Calculated properties

Task: estimate the vdW-DF-cx result for monoclinic CuCrO2 (space group C2/m, monoclinic).
Answer: largest spin moment on one atom 2.561 μB
When CuCrO2 (R-3m) is measured, the ordered moment is 2.8 μB (for Cr, give or take 0.2, the largest moment of an elliptical helix, at 5 K, by neutron diffraction, on a single crystal).

Q: What does HSE06 give for the (11-20) surface of AgCrTe2 (space group P-3m1) (4.2 Å film)?
A: The largest spin moment on one atom is 3.653 μB.

Task: estimate the r2SCAN result for a W substitutional on Ti (WTi) in rock-salt TiC (1 out of 16).
Answer: substitution energy 1.15 eV

Task: estimate the r2SCAN result for a Sb substitutional on Cd (SbCd) (next to 4 Se) in hexagonal Cd3Se2Te (space group P63mc, hexagonal) (1 out of 18) (remark: doubtful: the moment doesn't fit the electron count, so bands are partly filled on this k-mesh).
Answer: theoretical widest gap near the Fermi level 0.778 eV and theoretical gap between filled and empty levels 0.000 eV

Q: What does PBE give for a Se substitutional on P (SeP) (next to 6 Al) in hexagonal ScAl2P3 (space group P-6m2, hexagonal) (1 out of 12)?
A: The substitution energy is -0.62 eV.

Task: estimate the PBE result for a neutral As-on-P antisite defect (AsP) (site 3 of 4) in monoclinic Ga5P4As (space group Cm, monoclinic) (vs. pure elements, 30 atoms/cell) (remark: doubtful: it includes the strain energy of another functional's geometry).
Answer: formation energy 0.36 eV

Task: estimate the r2SCAN result for a (110)-oriented tetragonal TiNbCu2 surface (space group P4mm, tetragonal) (6.6 Å thick film).
Answer: work function 4.39 eV

Q: What does optB88-vdW give for a (11-20)-oriented rhombohedral PtCuAl4 surface (space group R-3m, rhombohedral) (6.2 Å thick film)?
A: The work function is 4.74 eV.

Task: estimate the r2SCAN result for a (10-10)-oriented hexagonal CdTe surface (8.1 Å thick film).
Answer: ionization energy 5.56 eV
Measurements on CdTe (F-43m) find an ionisation energy of 5.7 eV.

Task: estimate the vdW-DF-cx result for a (100)-oriented tetragonal RuCuAl4 surface (space group I422, tetragonal) (6.0 Å thick film).
Answer: density of states within about 0.2 eV of the Fermi level 0.667 states/eV per atom

Task: estimate the r2SCAN result for monoclinic Pb4Si4C5Ge3 (space group Pm, monoclinic).
Answer: density of states within about 0.4 eV of the Fermi level 0.190 states/eV per atom

Q: What does PET-MAD-S 1.6 (machine-learned potential) give for orthorhombic TiVSi4 (space group F222, orthorhombic)?
A: The shear modulus (Hill average) is 130.7 GPa and the Young's modulus (Hill average) is 304.9 GPa.

Q: What does BLYP give for a (111)-oriented face-centered cubic Ir surface (11.2 Å thick film)?
A: The work function is 5.21 eV.
Experimentally, it has a work function of 5.76 eV (fcc, (111) face, listed as experimental).

Task: estimate the PBEsol result for trigonal InGaAlAs3 (space group P3m1, trigonal).
Answer: elastic constant C44 30.17 GPa

Q: What does r2SCAN+rVV10 give for orthorhombic AgCoGaO3 (space group Pmn21, orthorhombic)?
A: The density of states within about 0.4 eV of the Fermi level is 0.170 states/eV per atom, the spin polarisation near the Fermi level is -83.47 % and the largest spin moment on one atom is 2.477 μB.

Task: estimate the PBE result for rhombohedral CoNiSi4 (space group R-3m, rhombohedral) (remark: doubtful: it includes the strain energy of another functional's geometry).
Answer: formation energy -0.44 eV per atom